Cu (space group Fm-3m) | DFT (PBE) | N(E) within ~0.2 eV of EF: 0.294 states/eV per atom | Fermi velocity averaged over the Fermi surface: 11.21 10⁵ m/s | Voigt–Reuss–Hill shear modulus: 59.34 GPa | isotropic Young's modulus in the Voigt–Reuss–Hill (VRH) scheme: 157.5 GPa | elastic stiffness coefficient c11: 193.7 GPa | elastic stiffness coefficient c12: 130.9 GPa [lab value: shear modulus = 46.4 GPa (annealed), Young's modulus = 117 GPa (fcc), C11 = 167 GPa (fcc, 300 K, electromagnetic acoustic resonance), C12 = 123 GPa (fcc, single crystal, 298 K)]
β-AlNi | DFT (PBEsol) | N(E) within ~0.2 eV of EF: 0.413 states/eV per atom | Fermi velocity averaged over the Fermi surface: 7.029 10⁵ m/s | direction-averaged Drude plasma frequency: 7.237 eV | ⟨ρλ⟩ (orientational average): 7.277 10⁻¹⁶ Ω m²
orthorhombic ordered Ga1.5Al0.5NSb (space group Pmm2) | DFT (PBEsol) | N(E) within ~0.2 eV of EF: 0.301 states/eV per atom
bcc Au | rSCAN (remark: doubtful) | N(E) within ~0.2 eV of EF: 0.271 states/eV per atom
rhombohedral ordered Mg0.5Zn0.5Te (space group R-3m) | DFT (PBE) (remark: doubtful) | N(E) within ~0.2 eV of EF: 0.280 states/eV per atom
orthorhombic ordered NbAs0.5P0.5 (space group Imm2) | DFT (PBE) (remark: doubtful) | N(E) within ~0.2 eV of EF: 0.194 states/eV per atom
CaCu5-type Co5La, (0001) plane strained biaxially by -2% | DFT (PBE) | N(E) within ~0.2 eV of EF: 1.597 states/eV per atom | spin polarization near the Fermi level: -80.42 % | max. atomic spin moment ms: 1.480 μB | strain energy: 6.101 meV per atom | mean in-plane normal stress in the tension-positive convention: -3.546 GPa [lab value: unstrained Co5La (P6/mmm): ordered moment = 1.6 μB (for Co, 293 K, time-of-flight neutron powder diffraction)]
AlInAu2Sb4 (space group P222), on the lattice of AlInGa2Sb4 | r2SCAN meta-GGA | N(E) within ~0.2 eV of EF: 0.490 states/eV per atom
trigonal AgLi2HF2 (space group P-3m1), (0001) plane strained biaxially by -3% | WC (remark: doubtful) | N(E) within ~0.2 eV of EF: 0.091 states/eV per atom
ε-SnAg3 | r2SCAN+rVV10 | N(E) within ~0.2 eV of EF: 0.244 states/eV per atom
FeSi-type AlPt | vdW-DF-C09 (remark: doubtful) | N(E) within ~0.2 eV of EF: 0.179 states/eV per atom
cubic TiYO3 (space group Pm-3m), lattice parameters set to YAlO3 values | DFT (PBE) | N(E) within ~0.2 eV of EF: 0.320 states/eV per atom
tetragonal AlCo2Ta (space group P4/mmm) | DFT-LDA | N(E) within ~0.2 eV of EF: 1.062 states/eV per atom | Fermi velocity averaged over the Fermi surface: 2.676 10⁵ m/s | max. atomic spin moment ms: 0.000 μB [lab value: AlCo2Ta (Fm-3m): ordered moment = 0.75 μB (for Co)]
hexagonal WRuCN (space group P63mc) | DFT (PBEsol) | N(E) within ~0.2 eV of EF: 0.642 states/eV per atom
cubic Zn3Ni (space group Pm-3m), lattice parameters set to NiPt3 values | DFT (PBE) | N(E) within ~0.2 eV of EF: 0.387 states/eV per atom | Fermi velocity averaged over the Fermi surface: 8.795 10⁵ m/s | max. atomic spin moment ms: 0.000 μB
tetragonal SbAlP2 (space group P-4m2), lattice parameters set to GaAlP2 values | DFT (PBEsol) | N(E) within ~0.2 eV of EF: 0.484 states/eV per atom | Fermi velocity averaged over the Fermi surface: 5.987 10⁵ m/s